Calculated properties

Formula	Space group	Theory	Computed band gap Eg [eV]	observed
Pb3O4	P42/mbc	hybrid DFT (HSE06)	2.1	band gap 2.1 eV (powder, optical)
Cu3TeS3Cl	R3m	DFT-PBE	0.7	-